DFT results

γ-Mg2GeO4, -1.5% uniaxial strain along [001] | PBEsol | calculated smallest direct gap 3.261 eV [expt.: Mg2GeO4 (spinel, Fd-3m): optical gap 5.1 eV (film, spectroscopic ellipsometry)]
trigonal Al2InN3 (P-3m1, #164), at 3 GPa | HSE06 | calculated smallest direct gap 4.345 eV
cubic HgKLiTe (F-43m, #216) | PBEsol | calculated smallest direct gap 1.147 eV
rhombohedral Ga2In5As7 (R3m, #160) | PBE0 | calculated smallest direct gap 0.954 eV
tetragonal SnSe2 (I-42d, #122) | DD-r²SCANH | calculated smallest direct gap 2.550 eV [expt.: SnSe2 (CdI2 type, P-3m1): smallest direct gap 1.97 eV (single crystal, 77 K, allowed direct transitions, optical absorption edge)]
Al2S2BrI (Pmm2) | HSE06+D3 | calculated smallest direct gap 2.683 eV
tetragonal VLuYAsO8 (I-4m2, #119) | HSE06 | calculated smallest direct gap 5.046 eV
CsLiPtF6 (P312) | HSE06 | calculated smallest direct gap 4.996 eV
tetragonal ordered Ag2S0.5Se0.5 (P4mm, #99) | HSE06 | calculated smallest direct gap 2.643 eV | hole mass (harmonic mean over directions) 0.461 m_e
Pb2Nb2O7 (C2/m), on the lattice of Sn2Nb2O7 | GW (G₀W₀@r²SCAN) | calculated smallest direct gap 4.193 eV
trigonal K3ClBr2 (P-3m1, #164) | PBEsol | calculated smallest direct gap 4.426 eV
pyrite-type SiO2 (Pa-3, #205) | TASK | calculated smallest direct gap 6.763 eV [expt.: SiO2 (P42/mnm): optical gap 8.75 eV (single crystal, 290 K, optical absorption threshold)]
tetragonal ordered Cs0.5Rb0.5NaS (P4mm, #99) | M06-SX | calculated smallest direct gap 3.365 eV | hole mass (harmonic mean over directions) 1.217 m_e
rhombohedral IrCsTe2 (R-3m, #166), +2.25% uniaxial strain along [0001] | DD-r²SCANH | calculated smallest direct gap 1.696 eV
GaAl2PAs2 (I-4m2), -1% uniaxial strain along [001] | SCAN | calculated smallest direct gap 1.722 eV
cubic ThSrF6 (Fm-3m, #225) | optB86b-vdW | calculated smallest direct gap 6.729 eV